DFT results

Se [P3221] was studied in rVV10 (remark: doubtful: it relaxed to a cell whose proportions differ from the given one's by over 8%; without LO-TO splitting), where its highest optical phonon frequency at Γ equals 249 1/cm. As measured, Se (trigonal, P3121) has a highest zone-centre phonon of 237 cm⁻¹ (A1 mode, Raman scattering).

Co2RhNi3Mg6 [Immm] (-1% biaxial strain in the (001) plane) was studied in DFT (r2SCAN), where its computed bandgap equals 0.00 eV.

InGa3Sb4 [R3m] was studied in HLE17, where its computed bandgap equals 0.00 eV. Experiment gives Ga0.75In0.25Sb (alloy, F-43m) a band gap of 0.5 eV (polycrystal, 300 K, electrical and optical).

Within hybrid DFT (HSE06), NbRb2CsSe3Te [Cm] is found to have an average volume per atom of 40.8 Å³ per atom.

B19 MoRh [Pmma] (+2.4% uniaxial strain along [010]) was studied in DFT (PBEsol), where its distance from rhodium to the furthest atom in its first coordination sphere equals 2.786 angstrom and its avg. transverse strain εT equals -0.535 %.

Within DFT (PBEsol), Al2PSb [C2/m] is found to have a ⟨dNN⟩ (Al site, 3-fold coordination) of 2.527 angstrom.

Within DFT (PBEsol), ordered Sr0.5Ca0.5O [R-3m] (-3% biaxial strain in the (11-20) plane) is found to have an average volume per atom of 14.6 Å³ per atom.

Within optB88-vdW, GaPtZrLi [F-43m] (+1.5% biaxial strain in the (001) plane) is found to have a total energy per atom referenced to zero strain of 3.109 meV atom⁻¹ and an average in-plane stress (σxx + σyy)/2 (tensile > 0) of 2.154 GPa.

nickel germanide [Pmmn] (on the lattice of NiSi) was studied in DFT (PBEsol), where its average nearest-neighbor distance ⟨dNN⟩ equals 2.285 angstrom and its ⟨dNN⟩ (Ge site, 6-fold coordination) equals 2.357 angstrom.

Within DFT (PBEsol), NaCsGe2F6 [Pm] is found to have a formation enthalpy of -2.41 eV atom⁻¹.

Within DD-RSH-CAM, wurtzite zinc telluride (+3% biaxial strain in the (11-20) plane) is found to have a computed bandgap of 2.05 eV. Experiment gives ZnTe (P63mc) a band gap of 2.3 eV (nanostructure, micro-photoluminescence of single nanowires at room temperature).

Within DFT (r2SCAN), ScZnCoGa [F-43m] is found to have a ρ_calc of 6.947 g/cm3, an average nearest-neighbor distance ⟨dNN⟩ of 2.647 angstrom, an a of 6.113 angstrom and a ⟨dNN⟩ (Zn site, 8-fold coordination) of 2.647 angstrom.

Within HSE12s, Au3Si [P63/mmc] is found to have a density of states N(E) averaged over approximately EF ± 0.2 eV of 0.284 states/eV per atom.

AgTa8 [I4/mmm] was studied in PET-OMat-S (machine-learned potential), where its average volume per atom equals 18.2 Å³ per atom.

Within DFT (PBEsol), Ag2SiTe3 [P21/c] is found to have an avg. 1NN shell distance (Te site) of 2.536 angstrom.

Within DFT-LDA, ordered Ba0.5Sr0.5In [P4/mmm] is found to have a density of states N(E) averaged over approximately EF ± 0.2 eV of 0.564 states/eV per atom and a mean Fermi velocity ⟨vF⟩ of 5.711 10⁵ m/s.

Sn3NiBa [I4mm] was studied in PET-OMAD-S (machine-learned potential), where its average volume per atom equals 24.8 Å³ per atom.

Mg3GeTe4 [I-42m] was studied in DFT (PBEsol), where its formation enthalpy equals -0.54 eV atom⁻¹.

Within AM05, RuMo3 [P2/m] (remark: doubtful: it includes the strain energy of another functional's geometry) is found to have a formation enthalpy of 0.13 eV atom⁻¹.

Al4GaBAs6 [Cm] was studied in r²SCAN+D3(BJ), where its direction-averaged hole mass mh (harmonic mean) equals 0.248 m_0.

NbScB2 [Amm2] was studied in N12, where its formation enthalpy equals -0.75 eV atom⁻¹.

Within SOGGA11, SnSi6C [Pm] is found to have a computed bandgap of 0.00 eV.

Ag3Na3As2 [R-3m] was studied in DFT (PBEsol), where its elastic modulus C44 equals 11.10 GPa, its highest Gamma-point phonon wavenumber of the calculated cell equals 260.4 1/cm, its Poisson's ratio νH in the Hill approximation equals 0.331, its vL (polycrystal) equals 3.255 km s⁻¹, its polycrystalline transverse sound velocity equals 1.638 km s⁻¹ and its elastic-constant Debye temperature TD equals 193.2 K.

Within rev-vdW-DF2, ordered ZnSe0.8Te0.2 [C2/m] (remark: doubtful: it includes the strain energy of another functional's geometry) is found to have a formation enthalpy of -0.38 eV atom⁻¹.

Within MS-B86bl, NiV4 [C2/m] is found to have a density of states N(E) averaged over approximately EF ± 0.2 eV of 1.061 states/eV per atom.

Within r²SCAN+D3(BJ), TeAsBr [P3m1] (on the lattice of TeAsCl) is found to have a lowest zone-center optical phonon frequency (negative if imaginary) of 82.25 1/cm.

Within PET-OMAD-S (machine-learned potential), ZnCd4S3Se2 [R3m] is found to have a lowest zone-center optical phonon frequency (negative if imaginary) of 25.72 1/cm.

Within DFT (r2SCAN), CuMgAs [P63/mmc] is found to have an average volume per atom of 16.9 Å³ per atom. When CuMgAs (P4/nmm) is measured, the volume is 16.31 Å³/atom (diffraction).

Within DFT-LDA, PtPd2Al [Fmmm] is found to have a density of states N(E) averaged over approximately EF ± 0.4 eV of 0.556 states/eV per atom.

Within DFT (PBEsol), Al4Co6NbTa [I4/mmm] (-0.75% biaxial strain in the (001) plane) is found to have a density of states N(E) averaged over approximately EF ± 0.4 eV of 0.563 states/eV per atom, a total energy per atom referenced to zero strain of 1.520 meV atom⁻¹ and an average in-plane stress (σxx + σyy)/2 (tensile > 0) of -2.745 GPa.

Within DFT (r2SCAN), AuNi4Lu [F-43m] is found to have a density of states N(E) averaged over approximately EF ± 0.2 eV of 0.962 states/eV per atom.

Within SCAN, ordered LaSb0.75As0.25 [Pm-3m] (remark: doubtful: it includes the strain energy of another functional's geometry) is found to have a formation enthalpy of -1.47 eV atom⁻¹.